DFT results

With optB86b-vdW, we obtain for a Se_N center (next to 2 In and 4 Sc) in ordered Sc0.8In0.2N (space group C2/m) (1/15 substitution) a calculated largest gap near EF of 0.659 eV and a calculated highest occupied to lowest unoccupied eigenvalue gap of 0.000 eV.

With HSE06@PBE, we obtain for a V_S^× center (next to 4 Cd) in Cd2Zn2S3Se (space group P3m1) (32 atoms/cell) a calculated largest gap near EF of 2.054 eV and a calculated highest occupied to lowest unoccupied eigenvalue gap of 2.054 eV.

With RPBE, we obtain for a V_Ge^× center in TiGeO4 (space group P-421m) (24 atoms/cell) a calculated largest gap near EF of 1.718 eV and a calculated highest occupied to lowest unoccupied eigenvalue gap of 0.000 eV.

Calculations on a Sb_Se^× center (next to 3 Sb) in a sheet of BiSbSe3 (+1.5% in-plane biaxial strain, 35-atom supercell) with RPBE yield a calculated largest gap near EF of 0.514 eV and a calculated highest occupied to lowest unoccupied eigenvalue gap of 0.000 eV.

Calculations on Na6AsPS8 (space group P-4) with HSE06@PBE yield a calculated largest gap near EF of 2.844 eV and a calculated highest occupied to lowest unoccupied eigenvalue gap of 2.844 eV.

When undoped TlI (Cmcm) is measured, the band gap is 2.8 eV. Calculations on a Te_I center in yellow TlI (1/12 substitution) with rVV10 yield a calculated largest gap near EF of 1.507 eV and a calculated highest occupied to lowest unoccupied eigenvalue gap of 0.000 eV.

Calculations on a Se_S^× center (site 1 of 2) in WMoTe2SSe (space group P1) (24 atoms/cell) with rev-vdW-DF2 yield a calculated largest gap near EF of 0.656 eV and a calculated highest occupied to lowest unoccupied eigenvalue gap of 0.656 eV.

Calculations on a P_C center (site 6 of 8) in TiSiC2 (space group P3m1) (1/24 substitution) with HSE06 yield a calculated largest gap near EF of 1.084 eV, a calculated highest occupied to lowest unoccupied eigenvalue gap of 0.035 eV, a total magnetization of the cell of 1 μB and a max. atomic spin moment ms of 0.240 μB.

When undoped Si (cubic, Fd-3m) is measured, the band gap is 1.11 eV. Calculations on a P_Si center in diamond cubic Si (space group Fd-3m) (1/54 substitution) with LDA yield a calculated largest gap near EF of 0.422 eV and a calculated highest occupied to lowest unoccupied eigenvalue gap of 0.000 eV.

In the lab, PbI2 (P63mc) shows a band gap of 2.54 eV (nanostructure, 6 nm, 4 K, band-edge exciton photoluminescence peak wavelength). With HSE06, we obtain for 4H-PbI2 a calculated largest gap near EF of 2.898 eV and a calculated highest occupied to lowest unoccupied eigenvalue gap of 2.898 eV.

Measurements on Cd0.5Zn0.5S0.5Se0.5 (wurtzite, P63mc) find a band gap of 2.45 eV (film, 300 K, optical transmission). With HSE06@PBE, we obtain for a neutral Se vacancy (next to 3 Cd and 1 Zn) in CdZnSSe (space group P3m1) (32-atom cell) a calculated largest gap near EF of 1.794 eV and a calculated highest occupied to lowest unoccupied eigenvalue gap of 1.794 eV.

In experiments on undoped MgBr2 (P-3m1), the band gap is 8.2 eV. Calculations on a S_Br center in CdI2-type MgBr2 (biaxial ε∥ = -0.5% on (0001), doping level 1/18) with HSE06+D3(BJ) yield a calculated largest gap near EF of 3.584 eV, a calculated highest occupied to lowest unoccupied eigenvalue gap of 1.967 eV, a total magnetization of the cell of 1 μB and a max. atomic spin moment ms of 0.490 μB.

With PBE, we obtain for an In_Al^× center (site 1 of 2) in InGaAl2O6 (space group R3) (40 atoms/cell) a calculated largest gap near EF of 2.820 eV and a calculated highest occupied to lowest unoccupied eigenvalue gap of 2.820 eV.

In the lab, undoped LiCl (NaCl structure, Fm-3m) shows a band gap of 9.5 eV (approximate value). With HSE06@PBE, we obtain for a Cl_i^× center in LiCl (space group Immm) (32-atom supercell at +1.6% (110) epitaxial strain) a calculated largest gap near EF of 4.483 eV, a calculated highest occupied to lowest unoccupied eigenvalue gap of 1.917 eV, a total magnetization of the cell of 1 μB and a max. atomic spin moment ms of 0.211 μB.

Calculations on a Mn_Sc center in ScZnInO4 (space group Imma) (1/4 substitution) with PBE0 (remark: doubtful) yield a calculated largest gap near EF of 2.849 eV.

Calculations on a Ge_Bi center (6-fold site) in LaBi2FeO6 (space group R3) (1/6 substitution) with B3LYP (remark: doubtful) yield a calculated largest gap near EF of 1.555 eV.